Simulation summary

* C15 LaPt₂: LAK net spin moment 0.0 Bohr magnetons per atom
* BaIn2O4 (space group P21/c): AM05 calculated minimum direct band gap 1.42 eV [lab value: band gap 2.8 eV (monoclinic, powder, diffuse reflectance)]
* orthorhombic germanium monoselenide: HSE06+D3 (remark: D3 may have made this false) ε_inf 12.9
* filled skutterudite LaOs₄Sb₁₂: revPBE net spin moment 0.0 Bohr magnetons per atom
* In6S7 (space group P21/m): revPBE+D3 lattice parameter a 9.063 angstrom, unit cell dimension b 3.873 angstrom, lattice parameter c 16.964 angstrom, angle between the a and c axes 101.49 deg [lab value: a = 9.088 Å (on the paper's own axes)]
* ferroelectric lithium tantalate, on the r2SCAN structure: CAM-B3LYP calculated bandgap 8.6 eV [lab value: band gap 4.6 eV]
* rhodium triantimonide (space group Im3̄): r2SCAN-L volume 26 Å³/atom [lab value: volume 24.59 Å³/atom (diffraction)]
* potassium metaborate (space group R3̄c): HSE06+D3 lattice parameter a 12.695 angstrom, lattice parameter c 7.100 angstrom [lab value: a = 12.77, c = 7.35 Å]
* Nb₂CAs MAX phase: r2SCAN cohesive energy E_coh 6.58 eV/atom
* hashemite (barium chromate): PBE volume 16 Å³/atom [lab value: volume 15.38 Å³/atom (diffraction)]
* D022 TaAl3 (space group I4/mmm): r2SCAN lattice parameter a 3.836 angstrom, lattice parameter c 8.505 angstrom [lab value: a = 3.84, c = 8.56 Å (DO22)]
* Ag3CuS2 (space group I41/amd): HSEsol formation energy from the elements -0.1 eV/atom
* Hf3 Si2 (space group P4/mbm): vdW-DF3-opt2 volume 18 Å³/atom
* tolbachite (cupric chloride): HSEsol m_spin(Cu) 0.64 Bohr magnetons [lab value: ordered moment 0.5 μB (for Cu, at 2 K, by neutron diffraction, on a powder)]
* cobalt diphosphide (space group P2₁/c): r2SCAN+D3 lattice parameter a 5.490 angstrom, unit cell dimension b 5.496 angstrom, lattice parameter c 5.559 angstrom, angle between the a and c axes 114.47 deg [lab value: a = 5.55, b = 5.54, c = 5.61 Å (powder, on the paper's own axes)]
* barium zinc pyrophosphate (space group P1̄): HSE06 ε_inf 2.71
* tetragonal bismuthyl chloride (space group P4/nmm): BEEF-vdW (remark: without LO-TO splitting) highest optical phonon frequency at Γ 467 cm⁻¹
* Gd-211 (Gd211): r2SCAN+U lattice parameter a 12.294 angstrom, unit cell dimension b 5.725 angstrom, lattice parameter c 7.236 angstrom [lab value: a = 12.321, b = 5.724, c = 7.226 Å (diffraction, on the paper's own axes)]
* galaxite (manganese aluminum oxide): HSE06+D3 (remark: D3 may have made this false) calculated minimum direct band gap 4.71 eV
* Cu1 Rb1 S3 Zr1 (space group Cmcm), on the r2SCAN structure: HSE06 calculated bandgap 1.5 eV [lab value: band gap 1.44 eV (diffuse reflectance)]
* B1 lanthanum monotelluride: revPBE+D3 B0 62 GPa [lab value: bulk modulus 60.6 GPa]
* Au1 La1 (space group Pnma): vdW-DF-cx lattice parameter a 7.469 angstrom, unit cell dimension b 4.821 angstrom, lattice parameter c 5.899 angstrom [lab value: a = 7.605 Å (single crystal, 295 K, single-crystal X-ray diffraction, on the paper's own axes)]
* PbO-type ferrous selenide: RPBE (remark: in its own antiferromagnetic order) net spin moment 0.0 Bohr magnetons per atom
* Heusler Co₂MnSi: r2SCAN+rVV10 formation energy from the elements -0.5 eV/atom [lab value: formation enthalpy -169.6 kJ/mol (powder, 298 K, high-temperature direct synthesis calorimetry)]
* chalcopyrite CuAlS2 (space group I-42d): B3LYP B0 72 GPa [lab value: bulk modulus 94 GPa (chalcopyrite)]
* 211 MAX phase Nb₂AlC: r2SCAN0 characteristic Debye temperature Θ 564 K [lab value: Debye temperature 540 K (211 MAX phase, calorimetric)]
* F6 Gd1 K3 (space group P2₁/c): r2SCAN+rVV10 volume 18 Å³/atom
* gamma-tungstic oxide: HSE06, corrected for spin-orbit coupling formation energy from the elements -2.1 eV/atom [lab value: formation enthalpy -201.4 kcal/mol]
* B2 CoAl (space group Pm-3m): rev-vdW-DF2 m_spin(Co) 0.00 Bohr magnetons
* AgSbO3 (space group Fd-3m): r2SCAN+rVV10 volume 13 Å³/atom [lab value: volume 13.44 Å³/atom (298 K, diffraction)]
* potassium triborate (space group P2₁/c): vdW-DF3-opt2 volume 12 Å³/atom
* Ba2 O18 Te3 V4 (space group C2/c): AM05 volume 15 Å³/atom [lab value: volume 15.09 Å³/atom (293 K, diffraction)]